formula	symmetry	case	functional	remark	result	observed
CuTe2Br	P21/c	-	PBE+D3(BJ)	-	atomic volume 27 Å^3/atom	volume = 28.44 Å³/atom (diffraction)
rhodochrosite (MnCO₃)	-	-	r2SCAN	not the ground state	maximum local spin moment 4.584 μ_B	ordered moment = 5 μB (calcite, for Mn)
Ag2FeAs2O7	Imma	-	r2SCAN	-	maximum local spin moment 3.660 μ_B	-
Cu6P3As	R-3m	-	PW91	-	theoretical VBM–CBM gap 0.0 eV	-
WSSe	-	sheet, uniaxial ε = +0.75% along the shortest lattice translation	HSE06	-	theoretical E_g^dir 2.287 eV	-
AsF₅	I4/m	(001) biaxial strain, ε = +0.5%	rev-vdW-DF2	doubtful	atomic volume 14 Å^3/atom	unstrained AsF5 (P63/mmc): volume = 15.42 Å³/atom (diffraction)
δ-MoN	P6₃mc	-3.6% biaxial strain in (0001), no Poisson relaxation	PBE	-	mean nearest-neighbour distance 2.118 angstrom; shortest center-to-vertex distance in the N coordination polyhedron 2.106 angstrom; maximum first-shell N–neighbour separation r_max 2.170 angstrom	-
CuTaS₃ (copper tantalum sulfide)	Pnma	-	MACE-MPA-0 (machine-learned potential)	-	atomic volume 21 Å^3/atom	volume = 19.80 Å³/atom (diffraction)
MnFeCo₆Si₈ (manganese iron cobalt silicide)	R3	-	SevenNet-l3i5 (machine-learned potential)	-	ΔE_f -0.6 eV per atom	-
γ′-Ni3Al	Pm-3m	-	LDA	-	atomic volume 11 Å^3/atom	-
CsNaF2	R-3m	-	SevenNet-0 (machine-learned potential)	-	lowest zone-center optical phonon frequency (negative if imaginary) 62.64 1/cm	-
K₂MgHfO₄ (potassium magnesium hafnium oxide)	C2/m	-	PBEsol	-	shortest center-to-vertex distance in the K coordination polyhedron 2.664 angstrom; maximum first-shell K–neighbour separation r_max 2.689 angstrom	-
ordered W₀.₅Mo₀.₅N	P6̄m2	P6̄m2-ordered, unlike-pair fraction 6%	vdW-DF-cx	doubtful: it includes the strain energy of another functional's geometry	total energy minus that of the P6̄m2 configuration in which 12% of pairs are unlike 1.870 meV per atom	-
FeBr₂ (iron bromide)	-	sheet, in-plane ε_xx = ε_yy = +1%	LDA	-	work function φ 5.3 eV	-
AlN	Fm-3m	-	PBE+D3	-	atomic volume 8 Å^3/atom	AlN (P63mc): volume = 10.43 Å³/atom (diffraction)
Bi₂TiAlO₆ (bismuth titanium aluminum oxide)	Fm3̄m	-	PBE	doubtful: it includes the strain energy of another functional's geometry	ΔE_f -1.9 eV per atom	-
GaB₃N₂As₂	P3m1	at the lattice parameters of GaB₃N₂P₂	PBE	-	mean density of states in a window of roughly ±0.2 eV centred on E_F 0.051 states/eV per atom	-
HfSn₃O₈ (hafnium tin oxide)	Cmmm	-	r2SCAN	-	theoretical VBM–CBM gap 1.6 eV	-
ordered Ge₀.₅Si₀.₅O₂	Cmmm	-	PBEsol	without LO-TO splitting	ω_max(Γ) 871 1/cm	-
ordered BaZr₀.₅Ti₀.₅O₃	Fm3̄m	-	PBEsol+U	doubtful: it includes the strain energy of another functional's geometry	energy difference ΔE with respect to the P4/mmm phase -17.22 meV per atom	-
fluorite-type SiO2	Fm-3m	-	r2SCAN	doubtful: it includes the strain energy of another functional's geometry	energy difference ΔE with respect to the Pna21 phase 1299 meV per atom	-
Ni-Cu compound NiCu₅	C2/m	-2.25% biaxial strain in (001), no Poisson relaxation	EAM (force field)	-	strain-induced change in total energy 14.03 meV per atom; avg. in-plane stress (+ = tension) -9.069 GPa	-
D022 TiAl₃	-	(001) biaxial strain, ε = -3%	PBEsol	-	strain component in the direction normal to (001) 1.273 %	-
Al₇P₃As₄	C2	-	PBE	-	a 12.59 angstrom; b 5.634 angstrom; lattice parameter c 8.907 angstrom; crystallographic density D_x 3.088 g/cm³; mean nearest-neighbour distance 2.414 angstrom; β angle of the conventional unit cell 98.16 °	-